Simulation summary

## Pt₃Ag (Cmmm, #65)
PET-OMat-S (machine-learned potential) results
atomic volume: 15.9 Å³ per atom
experiment: Pt3Ag (Pm-3m): volume = 14.83 Å³/atom (diffraction)

## Na₄RaP₂ (R-3m, #166)
PET-MAD-S 1.6 (machine-learned potential) results
atomic volume: 26.3 Å³ per atom

## zircon-type DyVO₄
HSE06 results
largest atomic spin magnetic moment: 4.918 μ_B
experiment: ordered moment = 9 μB (for Dy, 1.85 K)

## ScSe (P6₃/mmc, #194)
vdW-DF-cx results
density of states N(E) averaged over approximately E_F ± 0.2 eV: 0.464 states/eV per atom

## AuGeSb (P2₁3, #198)
PBEsol results
remark: without LO-TO splitting
highest phonon wavenumber at q = 0 (without LO–TO splitting): 192 cm^-1

## CoCuAl₂ (Imm2, #44)
PBEsol results
Poisson's ratio (Voigt–Reuss–Hill average): 0.355
v_L (polycrystal): 6.127 km/s
transverse wave speed c_T in a polycrystalline solid: 2.904 km/s
θ_D from the mean sound velocity: 423.2 K

## SrMgAu₂Zn₂ (P-3m1, #164)
HSE06 results
formation energy from the elements: -0.52 eV per atom

## LaZrCu2Ga2 (P-6m2)
r2SCAN+D3(BJ)+SOC results
atomic volume: 19.0 Å³ per atom

## LaTiN₂ (R-3m, #166)
PBEsol+DMFT results
long-time d-shell moment in the paramagnet (maximum over sites): 0.039 μ_B
largest instantaneous d-shell magnetic moment: 1.317 μ_B
quasi-particle mass in units of the bare band mass: 1.041

## FrNa₂AsTe₄ (I-42m, #121)
r2SCAN+D3(BJ) results
lowest zone-centre optic mode frequency (negative when imaginary): 11.27 cm^-1

## AgNiSb₂ (P-3m1, #164)
r2SCAN results
room-temperature resistivity: 11.9 uOhm cm

## Li₂BeSiTe₄ (I-4, #82), P = 4 GPa
r2SCAN results
lattice parameter a: 6.095 Å
lattice constant c: 10.76 Å
mass density: 4.666 g/cm³
average nearest-neighbor distance: 2.469 Å
shortest center-to-vertex distance in the Li coordination polyhedron: 2.627 Å
largest Li–ligand distance in the first coordination shell: 2.664 Å